Computed values

a (110)-oriented zinc-blende ZnS surface (5.7 Å slab) was studied in DFT-LDA, where its E_vac − E_CBM equals 3.93 eV. Experimentally, the (110) surface of ZnS (F-43m) has an electron affinity of 3.8 eV ((110) face, photoemission ionisation energy minus band gap).

Within SevenNet-0 (machine-learned potential), Si₂GeO₆ (C2) is found to have an average volume per atom of 13.7 A^3/atom.

ZrWTe8 (P422) was studied in SevenNet-l3i5 (machine-learned potential), where its average volume per atom equals 31.0 A^3/atom.

A sheet of PtSeS was studied in DFT (PBEsol), where its mean distance to the closest neighbouring atom equals 2.414 Å, its geometric thickness (center to center of the outermost atoms) equals 2.751 Å, its cell parameter a equals 3.608 Å, its b equals 6.253 Å, its average bond length from S to its 3 closest atoms equals 2.381 Å and its average bond length from Se to its 3 closest atoms equals 2.497 Å.

Substitutional S on the N site (next to 3 Ta and 3 V) in VNbTaN₃ (P3m1) (1 out of 12) was studied in DFT-LDA, where its electronic density of states near the Fermi level (within about 0.4 eV) equals 0.182 states/eV per atom.

GaSc₄YN₆ (C2) was studied in DFT (PBE), where its enthalpy of formation equals -1.47 eV atom⁻¹.

Within r2SCAN meta-GGA, Sn₅GeSi₂ (I-42m) is found to have an enthalpy of formation of 0.10 eV atom⁻¹.

Within DFT (PBE), a (100)-oriented Ag₂LiBr₃ surface (Cmmm) (8.4 Å slab) is found to have an E_vac − E_CBM of 4.00 eV.

A neutral O interstitial in Ti₇WN₈ (P-3m1) (32-atom supercell) was studied in r2SCAN meta-GGA, where its electronic density of states near the Fermi level (within about 0.4 eV) equals 0.424 states/eV per atom.

A neutral Al vacancy (site 3 of 6) in Al₃N₂P (P3m1) (36-atom supercell, referenced to the pure elements) was studied in PET-OMat-S (machine-learned potential), where its defect formation energy equals 5.14 eV.

beta-InSe was studied in r2SCAN+D3(BJ), where its hole effective mass m_h* harmonically averaged over directions equals 0.202 m₀. As measured, InSe (hexagonal) has a hole mass of 0.5 m_e (in the basal plane).

Within LAK, a sheet of Sb₄SeTe₅ (C2/m) (2-layer) is found to have an E_vac − E_CBM of 4.10 eV.

Within DFT (PBEsol), a (11-20)-oriented LuCsS₂ surface (P6₃/mmc) (7.9 Å slab) is found to have a valence band maximum below the vacuum level of 4.23 eV.

Within MACE-MPA-0 (machine-learned potential), CuAlH4 (Cmmm) is found to have an average volume per atom of 8.4 A^3/atom.

GaIn₄SbAs₄ (Imm2) was studied in DFT (PBEsol), where its average volume per atom equals 28.3 A^3/atom.

Within rSCAN, GaIn₃O₆ (R3) (remark: doubtful: it includes the strain energy of another functional's geometry) is found to have an enthalpy of formation of -1.90 eV atom⁻¹.